DFT results

Task: estimate the r2SCAN+rVV10 result for CaZnOS (P63mc).
Answer: theoretical min. direct gap 3.39 eV
Experiment gives it a band gap of 4.27 eV (powder, diffuse reflectance).

Task: estimate the DFT (PBEsol) result for a +2.1%-strained Ge-on-Ge structure with As–Ga pairs.
Answer: magnitude of the lattice strain in the barrier layer 2.10 %

Q: What does DFT (PBE) give for C15 ZrMo2 (Fd-3m)?
A: The average volume per atom is 18 Å3/atom.
Measurements on it find a volume of 18.15 Å³/atom (diffraction).

Task: estimate the r2SCAN meta-GGA result for a (10-13)-oriented Ti2AlN MAX phase surface.
Answer: surface energy γ 2.2 J m⁻²

Task: estimate the HSE06 hybrid DFT result for NbVO2F6 (Amm2).
Answer: theoretical min. direct gap 3.91 eV

Task: estimate the r2SCANh result for Tl2Re3Se6 (C2/c).
Answer: average volume per atom 25 Å3/atom
When Tl2Re3Se6 (C2/c) is measured, the volume is 23.44 Å³/atom (diffraction).

Task: estimate the a hybrid's calculation of manganese's light (HSE06 ΔSCF on r2SCAN+U's structure, scaled to measurement) result for GaZrTaO6 (P4_2nm) (ion: Mn4+).
Answer: photon energy of the ²E_g → ⁴A_2g line of tetravalent manganese 1.88 eV

Q: What does CCSD(T) embedded in MP2 give for (CH3)2PH on a Ge–Ge dimer of Si(100)?
A: The BE of the undissociated molecule is 1.51 eV, the H-shift barrier is 0.943 eV, the adsorption energy E_ads of the dissociated molecule (positive if exothermic) is 2.27 eV and the stabilization of the dissociated state relative to the intact adsorbate is 0.759 eV.

Task: estimate the r2SCAN+rVV10 result for CdGaI3 (P-31m).
Answer: density ρ 4.25 g/cm3 and cohesive energy 2.17 eV atom⁻¹

Task: estimate the r2SCAN meta-GGA result for Er3Pt4 (R-3).
Answer: density ρ 15.41 g/cm3, E_hull (compound itself excluded from the hull) -10 meV per atom and DOS at the Fermi level 0.33 per eV per atom

Task: estimate the r2SCAN meta-GGA result for UAsS (P4/nmm).
Answer: average volume per atom 21 Å3/atom
In the lab, it shows a volume of 20.41 Å³/atom (diffraction).

Q: What does HSE06 hybrid DFT give for B3 BeS?
A: The theoretical min. direct gap is 6.81 eV, the density ρ is 2.38 g/cm3 and the E_hull (compound itself excluded from the hull) is -1197 meV per atom.
Measurements on it find a density of 2.36 g/cm³ (cubic, 298 K).